Within DFT-LDA, Ge1 Li2 O3 [Cmc2_1] (remark: without LO-TO splitting) is found to have a top zone-centre optical mode of 806 cm⁻¹.
Within PBE+D3, Cr1 O6 Sc3 [R-3] is found to have a Cr spin moment of 2.37 Bohr magnetons.
Within optB86b-vdW, monoclinic Cu2GeS3 is found to have a second-order elastic constant C33 of 131 GPa, a second-order elastic constant C44 of 26.8 GPa and a second-order elastic constant C66 of 37.6 GPa.
In1 Nd4 S9 Sb1 [P4_32_12] was studied in r²SCAN+rVV10, where its formation enthalpy equals -1.81 eV atom⁻¹.
Within r²SCAN+D4, Al4 W1 [Cm] is found to have a volume of 15.7 Å3/atom.
Within r²SCAN0, delta-TiH2 [Fm-3m] is found to have a unit-cell edge length a of 4.371 Å. When TiH2 (Fm-3m) is measured, a = 4.44 Å (fcc, made by self-propagating combustion synthesis, X-ray diffraction).
Li2WO3(TeO3) [P21/c] was studied in r²SCAN0, where its calculated smallest direct band-gap energy Eg,dir equals 6.04 eV.
B2 LuIr was studied in BEEF-vdW, where its formation enthalpy equals -0.92 eV atom⁻¹. When it is measured, the formation enthalpy is -171 kJ/mol (298 K, high temperature calorimetry).
rock-salt TiN [Fm-3m] was studied in r²SCANh, where its B0 equals 309 GPa. Experiment gives TiN (Fm-3m) a bulk modulus of 282 GPa (powder, radial X-ray diffraction in a diamond-anvil cell at 54.7 degrees).
half-Heusler TiCoSb [F-43m] was studied in OFR2, where its formation enthalpy equals -0.71 eV atom⁻¹.
Within BEEF-vdW, karrooite (MgTi2O5) is found to have a B0 of 156 GPa. Measurements on MgTi2O5 (Cmcm) find a bulk modulus of 165 GPa (karrooite (pseudobrookite type), ordered cations, K' fixed at 4, high-pressure X-ray diffraction).
Cd1 Ge1 Li2 S4 [Pmn2_1] was studied in rev-vdW-DF2, where its unit-cell edge length a equals 7.781 Å, its unit-cell parameter b equals 6.823 Å and its c lattice constant equals 6.409 Å. Experimentally, it has a = 7.737, b = 6.85, c = 6.369 Å (single crystal, 295 K, single-crystal X-ray diffraction, on the paper's own axes).
Within HSE, chalcopyrite MnGeAs2 (on the r2SCAN structure) is found to have a calculated smallest direct band-gap energy Eg,dir of 1.93 eV.
Within PBE0, B3 Cd4 Gd1 O10 [Cm] (on the r2SCAN structure) is found to have a calculated smallest direct band-gap energy Eg,dir of 4.51 eV.
Within rVV10, Ba1 Fe2 Se3 [Pnma] is found to have a unit-cell edge length a of 11.840 Å, a unit-cell parameter b of 5.396 Å and a c lattice constant of 9.218 Å. Measurements on it find a = 12, b = 5.471, c = 9.216 Å (300 K, diffraction, on the paper's own axes).
Within revPBE+D3, H1 Li1 [Fm-3m] is found to have a second-order elastic constant C33 of 124 GPa, a second-order elastic constant C44 of 56.7 GPa and a second-order elastic constant C66 of 56.7 GPa. Experiment gives it a C44 of 45.01 GPa (single crystal, 298 K, natural Li isotopes, adiabatic).
zinc-blende InSb [F-43m] was studied in r²SCAN+D3, where its unit-cell edge length a equals 6.522 Å. In experiments on it, a = 6.479 Å (298 K).
geikielite (MgTiO3) was studied in rVV10, under hydrostatic pressure, where its B0 equals 162 GPa. Experiment gives it a bulk modulus of 161 GPa (single crystal, high-pressure single-crystal X-ray diffraction).
UO2 [Fm-3m] (on the r2SCAN+U structure) was studied in r²SCAN0, where its calculated smallest direct band-gap energy Eg,dir equals 3.79 eV. Experiment gives it a band gap of 2.0 eV (fluorite).
O6 Os2 Rb1 [Fd-3m] was studied in r²SCAN+D3 (remark: in its own antiferromagnetic order), where its total magnetic moment per atom equals 0.00 Bohr magnetons per atom.
D022 TaAl3 was studied in revPBE+D3, where its formation enthalpy equals -0.35 eV atom⁻¹. When TaAl3 (I4/mmm) is measured, the formation enthalpy is -95.3 kJ/mol (298 K, Knudsen effusion mass spectrometry).
Al3 H3 Mn2 O14 Si3 [P2_1/m] was studied in r²SCAN+U (remark: in its own antiferromagnetic order), where its total magnetic moment per atom equals 0.00 Bohr magnetons per atom.
Cs2AgSbCl6 double perovskite (on the r2SCAN+rVV10 structure) was studied in DD-RSH-CAM with spin-orbit coupling, where its calculated smallest direct band-gap energy Eg,dir equals 4.23 eV.
gamma-Si3N4 was studied in GGA-PBE, where its formation enthalpy equals -0.92 eV atom⁻¹. Experimentally, Si3N4 (Fd-3m) has a formation enthalpy of -776 kJ/mol (powder, oxide melt drop solution calorimetry).